HfZr2MoO8 [Pmm2] | DFT-PBE | heat of formation: -2.98 eV per atom
HfSe2 [P21/c], +2% biaxial strain in the (100) plane | DFT-r2SCAN (remark: doubtful) | average high-frequency dielectric constant: 11.27 | directionally averaged long-wavelength refractive index: 3.357; vs experiment: unstrained HfSe2 (P-3m1): electronic permittivity 7.25 (in the basal plane, FTIR micro-reflectance), refractive index 2.84
BiGa2N3 [Imm2] | DFT-PBEsol | heat of formation: -0.01 eV per atom
HfTaFe4 [P63mc], +1.5% isotropic strain within the (0001) plane | DFT (LDA) | calculated band gap: 0.00 eV
TiPd5 [F-43m] | EAM (force field) | compression modulus: 163 GPa
Ba2ZrPbO6 [P4/mmm], +2% uniaxial strain along [110], other dimensions held | PET-OMat-S+D3(BJ) (machine-learned potential) | strain-induced change in total energy: 4.383 meV atom⁻¹ | stress along the uniaxial loading direction (positive for tension): 4.428 GPa
YScAlN3 [I4mm] | DFT-PBEsol (remark: without LO-TO splitting) | highest Γ-point phonon frequency: 751 1/cm
4H-SiC, +1.2% isotropic strain within the (0001) plane | GFN1-xTB (tight binding) | strain-induced change in total energy: 4.867 meV atom⁻¹ | mean in-plane stress (negative in compression): 5.649 GPa
Er2GdY3Al18 [R3m] | PBE+U | lattice parameter along the a axis: 6.186 Å | lattice constant c: 42.30 Å
Sb2SeTe2 [C2/m] | PBE+D3(BJ) | calculated band gap: 0.00 eV; vs experiment: Sb2SeTe2 (alloy, R-3m): band gap 0.42 eV (98 K, FTIR)
CaMg2PBi [P3m1], +3.6% isotropic strain within the (11-20) plane | GW (G₀W₀@LDA) | calculated band gap: 0.52 eV
Tl2Y2S3O [Pm], -1% isotropic strain within the (001) plane | r²SCAN+rVV10 | calculated band gap: 1.54 eV
CeZrNi4 [F-43m] | DFT-PBEsol | density of states within about 0.2 eV of the Fermi energy: 1.487 states/eV per atom
NaLiNbO2 [Cm] | DFT-PBE | heat of formation: -1.69 eV per atom
FeSe [Fm-3m] | PET-OMat-S (machine-learned potential) (remark: not the ground state) | Debye temperature from elastic constants: 154.9 K; vs experiment: FeSe (P4/nmm): Debye temperature 210 K (calorimetric, specific heat)
Sn3N4 [P31c] | DFT-PBEsol | calculated band gap: 0.29 eV; vs experiment: Sn3N4 (γ, spinel, Fd-3m): band gap 1.55 eV
ZrI4 [P2/c] | DFT (LDA) | cell volume per atom: 38.1 Å³ per atom
Al2Se3 [P-3m1], ε_[1-100] = +0.8%, uniaxial | HSE06@PBE | calculated band gap: 0.97 eV; vs experiment: unstrained Al2Se3 (α): band gap 3.1 eV
Ga5AlAs6 [Cm] | DFT-r2SCAN | shortest Ga nearest-neighbour distance: 2.448 Å | maximum first-shell bond length around gallium: 2.465 Å
Ga3Al2N2Sb3 [Cm] | WC | density of states within about 0.2 eV of the Fermi energy: 0.162 states/eV per atom
TiTaNbN3 [C2/m] | DFT (LDA) | density of states within about 0.4 eV of the Fermi energy: 0.418 states/eV per atom | configurational energy (Imm2 ordering taken as zero): 1.012 meV atom⁻¹
hcp Cd, pressure: 2 GPa | DFT-PBE | density of states within about 0.2 eV of the Fermi energy: 0.214 states/eV per atom | ⟨vF⟩: 13.63 10⁵ m/s
ZrSnS2Se2 [P3m1] | DFT-PBE | directionally averaged hole effective mass (harmonic mean): 0.322 m0
BiTiO3 [R-3c] | MS2 (remark: doubtful: it includes the strain energy of another functional's geometry) | heat of formation: -2.05 eV per atom
Zn5S4Se [Cm] | DFT-PBEsol | average nearest-neighbor distance at the 4-coordinate Zn site: 2.346 Å
Mg2HfTiO6 [Pmm2] | DFT-r2SCAN | average electron effective mass: 0.50 m0
Y2O2Se [I4/mmm], pressure: 6 GPa | GW (G₀W₀@PBE) | calculated band gap: 3.60 eV
Ga3PAs2 [P3m1] | DFT-PBE | cell volume per atom: 22.7 Å³ per atom
WVSSe3 [P3m1], constrained to the WMoSSe3 lattice | DFT (LDA) | calculated band gap: 0.00 eV
Bi8Te9 [R-3m], +2.25% biaxial (0001) strain at constant perpendicular cell length | PBE+D3(BJ) | average nearest-neighbor distance: 3.131 Å | shortest Bi nearest-neighbour distance: 3.085 Å | maximum first-shell bond length around bismuth: 3.289 Å
PdSb2 [C2/c], -3.6% isotropic strain within the (001) plane | DFT-PBEsol | strain-induced change in total energy: 22.24 meV atom⁻¹ | mean in-plane stress (negative in compression): -3.823 GPa
Ti3Hf2C2N3 [R3m] | DFT-PBE | heat of formation: -1.41 eV per atom